Simulation summary

We ran PBEsol on Al1 Ni1 Ru2 in Fm-3m, #225 (-0.5% biaxial strain in the (001) plane) and found that its mean atomic volume is 12.6 Å³/atom.
We ran r2SCAN on Co3Ni3In2 in R3m and found that its computed band gap is 0.00 eV.
We ran PBEsol on Al2GaPAs2 in Imm2 and found that its lattice parameter along the a axis is 3.961 Å, its b-axis length is 11.88 Å, its lattice constant c is 5.601 Å, its crystal density is 3.836 g/cc, its mean distance to the closest neighbouring atom is 2.397 Å and its shortest center-to-vertex distance in the Al coordination polyhedron is 2.369 Å.
We ran r2SCAN on Hf3 Pb1 in Cmcm, #63 and found that its mean atomic volume is 22.0 Å³/atom.
When Fe1 Pd1 Sb1 in P4/nmm, #129 (spins parallel) is calculated with HSE06, the computed band gap is 0.00 eV.
When Bi2 Te3 in R-3c, #167 is calculated with PET-MAD-S 1.6 (machine-learned potential), the mean atomic volume is 38.4 Å³/atom. Experimentally, Bi2 Te3 (R-3m) has a volume of 33.95 Å³/atom (diffraction).
When O4 Sc1 Y1 in Cm, #8 (+0.5% biaxial strain in the (001) plane) is calculated with HSE06+BSE, the binding energy E_bind of the lowest momentum-direct exciton is 1.086 eV, the lowest dipole-allowed exciton energy is 4.363 eV and the n(589 nm) with excitonic effects is 2.119.
We ran r2SCAN on Br1 Cl1 Mg4 P2 in I-4, #82 and found that its E_f is -1.07 eV per atom.